Simulation summary

ordered Ta0.75Nb0.25C (C2/m, No. 12) by PET-OMAD-S (machine-learned potential) => atomic volume 11 Å³/atom
K2BiNbO6 (Fm-3m) by SevenNet-l3i5 (machine-learned potential) => atomic volume 14 Å³/atom
ordered Ga0.5Al0.5P (P-4m2, No. 115), uniaxial strain ∥ [100]: -0.8% by GFN1-xTB (tight binding) => atomic volume 22 Å³/atom
MoSSe (P-3m1, No. 164) by rVV10 => atomic volume 20 Å³/atom
ordered Cd0.5Hg0.5Te (P-4m2, No. 115) by r2SCAN => atomic volume 35 Å³/atom
ordered Sn0.5Ge0.5S0.5Te0.5 (R3m, No. 160), (0001) biaxial strain, ε = -2.4% by CHGNet 0.3.0 (machine-learned potential) => atomic volume 26 Å³/atom
SmZnSi (P4/nmm), -4.5% uniaxial strain along [100] by PBE => atomic volume 21 Å³/atom
zinc-blende aluminum arsenide (F-43m, No. 216), (111) biaxial strain, ε = -1% by PBEsol => atomic volume 23 Å³/atom [experiment: unstrained AlAs (F-43m): volume 22.67 Å³/atom (diffraction)]
ordered In0.75Ga0.25Te0.25Se0.75 (Pm, No. 6) by PBE+D3(BJ) => atomic volume 29 Å³/atom
HfMoO5 (I4mm, No. 107) by r2SCAN => atomic volume 19 Å³/atom
NbMoCN (P3m1, No. 156), uniaxial strain ∥ [0001]: +1% by PBEsol => atomic volume 10 Å³/atom
Cu3GeTe (Pmmm, No. 47) by PBE => atomic volume 20 Å³/atom
AgAl (Cmmm, No. 65), under 5 GPa by r2SCAN => atomic volume 16 Å³/atom [experiment: AgAl (R-3m) at ambient pressure: volume 17.18 Å³/atom (diffraction)]
niobium pentoxide (Pmm2, No. 25), (010) biaxial strain, ε = +0.5% by SevenNet-0 (machine-learned potential) => atomic volume 13 Å³/atom [experiment: unstrained Nb2O5 (C2/c): volume 11.91 Å³/atom (diffraction)]
HfZrO4 (P21/c), +3% biaxial strain in the (001) plane by CHGNet 0.3.0 (machine-learned potential) => atomic volume 13 Å³/atom
periclase (magnesium oxide) by LDA => atomic volume 9 Å³/atom [experiment: volume 9.34 Å³/atom (300 K, diffraction)]